[rMS-RPBEl] Ir2MnTa [I-4m2, #119] (remark: not the ground state): net magnetization = 0.7 Bohr magnetons per atom
[HSE12] Hf3O8Zr [P2/m, #10]: calculated band gap = 5.9 eV
[HSE12s] Fe4CoNi [P2/m]: calculated band gap = 0.0 eV
[SevenNet-0 (machine-learned potential)] Pt3S8 [R-3, #148] (remark: doubtful: it relaxed to a cell whose proportions differ from the given one's by over 8%): ΔEf = -0.2 eV/atom
[DFT-PBEsol] SrCuF4 [I4/mcm]: volume = 14 Å3/atom; vs experiment: volume = 14.16 Å³/atom (diffraction)
[MS1] PdSi2Ta2 [Immm, #71]: density of states within about 0.2 eV of the Fermi energy = 0.270 states/eV per atom
[DFT-PBEsol] Bi2InTe3SeCl [Cm]: ΔEf = -0.4 eV/atom
[r2SCAN+D3(BJ)] RaPdO3 [P63mc]: static εr = 16
[DFT-r2SCAN] Cs2F6RbRh [R-3, #148], applied [11-20]–[0001] shear of +0.75% (remark: without LO-TO splitting): highest-frequency Γ mode without LO–TO splitting = 542 cm-1
[DFT-HSE06] Cu3SnTe4 [I-42m, #121]: ΔEf = -0.2 eV/atom
[DFT-r2SCAN] Cd2Mg2SSe3 [P3m1, #156], +2% biaxial (11-20) strain at constant perpendicular cell length: frequency of the lowest Γ-point optical mode (negative values denote imaginary frequencies) = 33.73 cm-1, mean electronic dielectric constant ε∞ = 5.018, n_avg (long-wavelength limit, mean over directions) = 2.240
[DFT-r2SCAN] BeSSe5Zn5 [Pm, #6]: volume = 21 Å3/atom
[DFT-HSE06] BeCd2O3 [Imm2, #44], -0.8% (001) biaxial strain (remark: without LO-TO splitting): highest-frequency Γ mode without LO–TO splitting = 770 cm-1
[HSE12] LaNaO4V [P4/nmm, #129], uniaxial strain ∥ [001]: -1.5% (remark: not the ground state): maximum atom-resolved spin moment = 0.773 Bohr magnetons, E_strained − E_unstrained = 0.796 meV atom⁻¹, uniaxial stress (+ tensile, − compressive) = -1.361 GPa
[optB88-vdW+SOC] La2CoNiO6 [R-3]: calculated band gap = 0.0 eV
[MACE-MPA-0 (machine-learned potential)] BaCuLaS4 [I4mm, #107]: ΔEf = -1.4 eV/atom